DFT results

When Li2CN2 (I4/mmm) (shear strain of +3.6% between the [100] and [001] directions) is calculated with LDA, the calculated minimum direct band gap is 3.427 eV.
When α-Sn (at 2 gigapascals) is calculated with PET-OMat-S (machine-learned potential) (remark: without LO-TO splitting), the highest phonon wavenumber at q = 0 (without LO–TO splitting) is 191 1/cm. In the lab, Sn (diamond cubic (alpha-Sn), Fd-3m) shows a highest zone-centre phonon of 198 cm⁻¹ (film, 300 K, Raman spectroscopy).
We ran GGA-PBEsol on Na4ICl3 (Pm-3m) and found that its formation enthalpy is -1.7 eV atom⁻¹.
When NaInSe2 (R-3m) (+1.2% biaxial strain in the (0001) plane) is calculated with GGA-PBE, the calculated minimum direct band gap is 1.311 eV.
When TiOS (P213) (at the lattice parameters of ZrOS) is calculated with LDA, the hole eff. mass (directional harmonic avg.) is 0.714 m_e.
When the platinum tin oxide PtSnO2 (R-3m) is calculated with GGA-PBEsol (remark: doubtful), the average v_F is 4.983 10⁵ m/s.
When InBN2 (P-4m2) is calculated with GGA-PBEsol, the mass density is 6.459 g/cm³, the mean nearest-neighbour distance is 1.775 Å, the cell parameter a is 2.916 Å, the cell parameter along the c axis is 4.644 Å and the avg. NN distance at the B site (4 neighbors) is 1.664 Å.
When the tungsten boride WB (P-6m2) is calculated with LDA, the V/N is 11 Å3/atom. When WB (I41/amd) is measured, the volume is 10.27 Å³/atom (diffraction).
When the barium nitride Ba2N (R-3m) (+2.4% biaxial strain parallel to (0001), zero out-of-plane strain) is calculated with GGA-PBEsol, the near-Fermi-level density of states (DOS, window half-width ≈ 0.2 eV) is 0.643 states/eV per atom, the average v_F is 2.767 10⁵ m/s, the isotropically averaged Drude plasma energy is 2.119 eV, the ω_p (basal plane) is 2.507 eV, the ħω_p,c is 0.952 eV and the orientationally averaged ρλ figure of merit is 32.82 10⁻¹⁶ Ω m².
When the niobium silicide NbSi2 (P6422) (at the lattice parameters of CrSi2) is calculated with GGA-PBE, the calculated VBM–CBM gap is 0.0 eV. Experiment gives unstrained NbSi2 (phase not stated) a band gap of 0 eV (metallic, no gap).
When the zinc mercury selenide Zn3HgSe4 (P-43m) is calculated with PET-OMAD-S (machine-learned potential), the G_Hill is 24.16 GPa, the E_VRH is 63.79 GPa, the maximum zone-centre phonon frequency ω_max of the modelled cell is 210.2 1/cm, the enthalpy of mixing ΔH_mix from the F-43m end members ZnSe and HgSe is 12.45 meV/atom, the Voigt-Reuss-Hill Poisson ratio ν_VRH is 0.320 and the v_L (polycrystal) is 3.836 km/s.
When intermetallic TaW2 (I4/mmm) is calculated with LDA+SOC, the near-Fermi-level density of states (DOS, window half-width ≈ 0.2 eV) is 0.407 states/eV per atom and the average v_F is 7.788 10⁵ m/s.
We ran GGA-PBE on cubic ReO3 (at 5 gigapascals) and found that its V/N is 13 Å3/atom. Experimentally, ReO3 (Pm-3m) at ambient pressure has a volume of 13.02 Å³/atom (diffraction).
We ran r²SCAN on B32 LiAl (+2% [110] uniaxial strain, lateral dimensions fixed) and found that its electron-phonon mass enhancement parameter λ is 0.224 and its electron mean free path at 300 K is 16.54 nm.
When gamma-TiAl (P4/mmm) (-3% biaxial strain in the (001) plane) is calculated with PET-OMAD-S (machine-learned potential), the V/N is 15 Å3/atom.
When AuCu3-type YIn3 (Pm-3m) is calculated with GGA-PBEsol, the mass density is 7.558 g/cm³, the mean nearest-neighbour distance is 3.229 Å, the cell parameter a is 4.566 Å and the avg. NN distance at the Y site (12 neighbors) is 3.229 Å. In experiments on it, a = 4.594 Å (300 K, X-ray diffraction).
When intermetallic HfCu2In (Fm-3m) is calculated with LDA, the near-Fermi-level density of states (DOS, window half-width ≈ 0.2 eV) is 0.312 states/eV per atom, the average v_F is 7.481 10⁵ m/s, the G_Hill is 58.91 GPa, the E_VRH is 156.4 GPa, the second-order elastic constant C11 is 196.2 GPa and the second-order elastic constant C12 is 128.4 GPa.
When zinc-blende BeS (F-43m) is calculated with GGA-PBE, the electron effective mass m* is 0.37 m_e.
When GaAl2NP2 (P3m1) is calculated with PET-MAD-S 1.6 (machine-learned potential), the lowest optical phonon frequency at Γ (imaginary shown as negative) is 92.85 1/cm.
When intermetallic AlGa2 (Fm-3m) is calculated with r²SCAN (remark: doubtful), the near-Fermi-level density of states (DOS, window half-width ≈ 0.2 eV) is 0.379 states/eV per atom and the average v_F is 12.58 10⁵ m/s.
When MgGeN2 (P3m1) (+1.5% equibiaxial strain in (0001)) is calculated with GGA-PBEsol, the strain perpendicular to the (0001) plane is -0.723 %.
When antifluorite Li2Se (Fm-3m) (at 6 gigapascals) is calculated with GW (G0W0 from PBEsol), the calculated VBM–CBM gap is 4.2 eV.
We ran GFN1-xTB (tight binding) on w-BN (-1.6% equibiaxial strain in (11-20)) and found that its calculated minimum direct band gap is 9.646 eV. As measured, BN (hexagonal (layered), P63/mmc) has a smallest direct gap of 6.42 eV (film, 300 K, photocurrent excitation spectroscopy).
When the rubidium lanthanum sulfide RbLaS2 (R-3m) is calculated with GW (G0W0 from PBEsol), the calculated VBM–CBM gap is 3.7 eV. Measurements on RbLaS2 (R-3m) find a band gap of 3.84 eV (doped, band edge in photoluminescence excitation).
When intermetallic GaCu (P3m1) is calculated with r²SCAN, the V/N is 14 Å3/atom.
When the zirconium tantalum niobium nitride ZrTaNb2N4 (P4mm) is calculated with GGA-PBE, the formation enthalpy is -1.2 eV atom⁻¹.
When intermetallic YCu (Pm-3m) is calculated with GGA-PBE, the Debye characteristic temperature from elastic data is 291.0 K. Experimentally, YCu (Pnma) has a Debye temperature of 260 K (calorimetric, calorimetry 2-80 K).
When γ-CuBr (F-43m) (at 2 GPa) is calculated with r²SCAN, the calculated minimum direct band gap is 0.924 eV. In experiments on CuBr (F-43m) at ambient pressure, the band gap is 3.08 eV.
We ran GGA-PBEsol on In2AlAs3 (Imm2) (on the lattice of In2AlP3) and found that its electron effective mass m* is 0.07 m_e.
We ran GGA-PBEsol on the cadmium mercury sulfide CdHgS2 (P3m1) and found that its mass density is 6.220 g/cm³, its mean nearest-neighbour distance is 2.534 Å, its cell parameter a is 4.150 Å, its cell parameter along the c axis is 6.751 Å and its avg. NN distance at the S site (4 neighbors) is 2.538 Å.
We ran PBEsol on HSE06 bands+SOC on CaAlSiH (P3m1) and found that its μ_h (300 K, directional average) is 360.3 cm²/(V s), its μ_h in the basal plane at 300 K is 420.1 cm²/(V s) and its out-of-plane (c-axis) hole mobility at 300 K is 240.8 cm²/(V s).
When the calcium copper sulfide CaCuS2 (P4/mmm) is calculated with r²SCAN, the formation enthalpy is -1.2 eV atom⁻¹.